compound; symmetry; functional; volume [Å³/atom]; expt.
ZrCoGe₃; Cmmm; DFT (r2SCAN); 16.5; -
CsAg2InS3; P21/c; r2SCAN+rVV10; 23.9; -
Bi₃AsTe₆; Cm; r2SCAN+D4; 33.9; -
SrAg₂GeS₄; I222; DFT (r2SCAN); 22.6; -
SrSn(PO4)2; C2/m; r2SCAN+rVV10; 13.1; SrSn(PO4)2 (C2/c): volume = 13.23 Å³/atom (293 K, diffraction)
MgHfBr₆; R-3; r2SCAN+rVV10; 28.0; -
TiW8; I4/mmm; DFT (r2SCAN); 15.9; -
V₄Zn₅; I4/mmm; DFT (r2SCAN); 13.7; volume = 14.22 Å³/atom (diffraction)
Cu₂CdGeTe₄; I-42m; hybrid DFT (HSE06); 28.9; -
Ce₄Sn₃O₄; Amm2; DFT (r2SCAN); 22.3; -
ScInSe₃; Cmc2₁; DFT (r2SCAN); 26.6; -
GdAg₃; Pmmn; DFT (r2SCAN); 20.5; -
C49 HfGe₂; -; DFT (r2SCAN); 17.8; volume = 18.03 Å³/atom (diffraction)
Mg₄Nb₂O₉; P-3c1; DFT (r2SCAN); 10.8; volume = 10.79 Å³/atom (diffraction)
ZnZrN₂; Pna2₁; DFT (r2SCAN); 13.6; -
Tb₂Fe₃Al; R-3m; DFT (r2SCAN); 17.4; -